compound; symmetry; case; method; result; expt.
VSi; P213; -; DFT (PBEsol); "phonon-limited resistivity along the most conductive direction at 300 K 27.10 micro-ohm cm; resistivity anisotropy ρ_max/ρ_min 1.00; resistivity of a square wire of width 8 nm at 300 K 48.0 micro-ohm cm"; -
indium(III) sulfide; Pm; -; HSE06 hybrid DFT; atomic volume 32.8 Å^3/atom; In2S3 (R-3c): volume 21.83 Å³/atom (diffraction)
NbTcO6; R3; -; r²SCAN+rVV10; heat of formation -1.97 eV atom⁻¹; -
Pd3Tl2Bi; P6/mmm; -; r2SCAN meta-GGA; atomic volume 22.0 Å^3/atom; -
TiNbB4; Immm; -; r2SCAN meta-GGA; atomic volume 8.9 Å^3/atom; -
Sr2(O2)F2; C2/m; -; r2SCAN meta-GGA; heat of formation -3.14 eV atom⁻¹; -
HfZr2N3; P-3m1; -; r2SCAN meta-GGA; heat of formation -1.94 eV atom⁻¹; -
CaPdAs; I41md; wavelength: 633, thickness: 10; DFT (PBEsol); "minimum ħω_p over polarizations 3.46 eV; reflectance at 633 nm 48 %; localized surface plasmon resonance quality factor −ε_1/ε_2 at 633 nm 0.19; L* colour parameter 74; CIE a* 2; b* color value (+ yellow, − blue) 3"; -
CdZnOF2; C2; -; rev-vdW-DF2; energy relative to the most stable decomposition products 131 meV/atom; -
YHF; R-3m; -; r²SCAN+rVV10, for the best-conducting or the mean polarisation; energy of the lowest-lying plasmon mode for the most conducting or the mean polarization 3.92 eV; -
Pd5Ga3; Pbam; -; PBEsol, Reuss's bound at 300 K; B_R (300 K, PBEsol) 161.8 GPa; -
CaLaNSe; R3m; temperature: 300; Boltzmann equation in PET-MAD, on a structure that the potential relaxed and DFT didn't; "off-diagonal fraction κ_OD/κ_L at 300 K (phonon Boltzmann transport, MLFF) 3 %; fraction of the scattering of heat-carrying phonons arising from four-phonon (4ph) processes at 300 K in a Boltzmann transport calculation with a machine learning interatomic potential (MLIP) 10 %; thermal-conductivity-weighted median phonon mean free path at 300 K from the BTE with a machine-learning interatomic potential 18.3 nm"; -
NaCaAl4; F-43m; -; DFT (PBEsol); "calculated density 2.29 g/cm³; N(E_F) 0.62 per eV per atom"; -
MgTa3H4; P2/m; -; r2SCAN meta-GGA; magnetization M 0.00 μB per atom; -
barium bromoiodide; Pnma; -; r²SCAN+rVV10; heat of formation -2.37 eV atom⁻¹; -
Ca3ZnMnO6; R-3c; -; r2SCAN meta-GGA; "calculated density 4.41 g/cm³; energy relative to the most stable decomposition products -1 meV/atom; energy of cohesion 5.22 eV atom⁻¹"; -
Au2P3; C2/m; -; r2SCAN meta-GGA; atomic volume 19.2 Å^3/atom; volume 18.77 Å³/atom (diffraction)
PtIn2I6; Fm-3m; -; r²SCAN+rVV10; computed bandgap 0.26 eV; -
NbAsSe; Immm; -; a learned potential, which relaxed it where DFT didn't; "MLIP equilibrium volume V_0 18.44 Å^3/atom; energy of formation from structural optimisation using only a machine-learning force field -0.739 eV atom⁻¹; energy relative to competing phases after MLIP-only relaxation 68 meV/atom"; -
BiInSe3; R3m; -; r²SCAN+rVV10; magnetization M 0.00 μB per atom; -
TlPt2S3; P-3m1; -; HSE06 hybrid DFT; atomic volume 22.9 Å^3/atom; -
DyPdSb; F-43m; temperature: 300; r2SCAN meta-GGA; "r2SCAN Boltzmann-transport lattice thermal conductivity κ_l along the best-conducting direction at 300 K 6.89 W/(m·K); directionally averaged lattice thermal conductivity κ_l at 300 K for a monoisotopic composition (Peierls–Boltzmann equation, r2SCAN) 7.06 W/(m·K); fractional four-phonon contribution to the inverse lifetime of heat-carrying phonons at 300 K from Boltzmann transport theory at the r2SCAN level 8 %; phonon mean free path at 50% cumulative lattice thermal conductivity at 300 K (BTE, r2SCAN) 28.9 nm"; -
LiCuO2; P21/c; -; an optimally tuned hybrid (PBE-based); "tuned fraction of short-range exact exchange 18.1 %; spread of the Wannier function used for tuning 0.88 Å²"; -
Tl2HfF6; F-43m; -; HSE06 hybrid DFT; computed minimum direct energy gap 5.22 eV; -